Simulation summary

- rhombohedral lanthanum gallate [#167]: r2SCAN+D3(BJ) calculated electronic band gap 4.6 eV [lab value: LaGaO3 (Pnma): band gap = 4.4 eV]
- AlInS₂ [#140]: PBEsol E_form -0.9 eV/atom
- Al₂SeSH₂ [#1]: HSE06+D3(BJ) (remark: doubtful: the cell isn't fully relaxed) bulk elastic modulus 19 GPa
- V2Rh3 [Immm], at 8 GPa: r2SCAN frequency of the lowest Γ-point optical mode (negative values denote imaginary frequencies) 97.91 cm-1